DFT results

We ran r²SCAN on CuMnP in P-62m, hexagonal and found that its N(E) within ~0.2 eV of E_F is 0.483 states/eV per atom, its spin polarisation of the electronic states near the Fermi level is 10.39 % and its maximum spin magnetic moment on a single atom is 2.891 μ_B.

When defect chalcopyrite CdGa2Te4 (-1.5% uniaxial strain along [001]) is calculated with SevenNet-0 (machine-learned potential), the E_strained − E_unstrained is 0.475 meV atom⁻¹ and the axial stress under uniaxial loading (tensile positive) is -0.296 GPa.

When Nb2MoSi6 in C222 (-1.5% biaxial strain in the (001) plane) is calculated with GGA-PBEsol, the average volume per atom is 13.7 A^3/atom.

When Al4TeSe2S in P3m1, trigonal (+1.5% shear strain between [1-100] and [0001]) is calculated with HSEsol, the calculated lowest direct bandgap is 2.022 eV.

We ran GGA-PBEsol on Ba3VMnO8 in R3m, rhombohedral and found that its calculated bandgap is 1.12 eV.

We ran GGA-PBEsol on In2PBi in P3m1, trigonal and found that its density is 6.244 g/cc, its average nearest-neighbor distance is 2.646 angstrom, its a-axis lattice constant is 4.425 angstrom, its lattice parameter c is 7.366 angstrom and its mean Bi-site bond distance (CN = 4) is 2.849 angstrom.

We ran LDA on HgCdSeTe in Pmm2 (-1.5% biaxial strain in the (010) plane) and found that its E_strained − E_unstrained is 3.055 meV atom⁻¹ and its half-trace of the in-plane stress tensor (compression negative) is -1.084 GPa.

When HfZrTi2Si4 in Pm, monoclinic (+2.4% biaxial strain in the (001) plane) is calculated with revTPSS, the N(E) within ~0.2 eV of E_F is 0.284 states/eV per atom.

We ran LDA on Pb2SnTiO6 in P4/mmm, tetragonal and found that its hole eff. mass (directional harmonic avg.) is 0.449 m0.

When Y2InPb5 in I4/mmm, tetragonal is calculated with GGA-PBE, the density is 9.611 g/cc, the average nearest-neighbor distance is 3.420 angstrom, the a-axis lattice constant is 6.941 angstrom, the lattice parameter c is 9.529 angstrom and the mean Pb-site bond distance (CN = 12) is 3.437 angstrom.

We ran GGA-PBE on GaSb-I (-3% biaxial strain in the (111) plane) and found that its lowest q = 0 optical phonon frequency ν_opt (minus sign if imaginary) is 218.4 cm^-1.

We ran GGA-PBE on Be3ZnO4 in Amm2, orthorhombic and found that its static dielectric constant κ is 8.7.

We ran rVV10 on BN in P6_3/mmc, hexagonal (+2% biaxial strain in the (0001) plane, other dimensions held) (remark: without LO-TO splitting) and found that its top zone-centre optical mode is 1221 cm^-1. When unstrained BN (hexagonal, AA' stacking, P63/mmc) is measured, the highest zone-centre phonon is 1367 cm⁻¹ (infrared spectroscopy).

We ran r²SCAN on Cs2TiBrI5 in I4mm, tetragonal and found that its density is 4.444 g/cc, its average nearest-neighbor distance is 3.000 angstrom, its a-axis lattice constant is 8.196 angstrom, its lattice parameter c is 11.44 angstrom and its mean Ti-site bond distance (CN = 6) is 2.729 angstrom.

We ran GGA-PBEsol on Ce3Tl in Pm-3m, cubic (+3% biaxial strain in the (001) plane, other dimensions held) and found that its calculated bandgap is 0.00 eV.

We ran GGA-PBE on MgDy4Co in F-43m, cubic and found that its average volume per atom is 25.8 A^3/atom.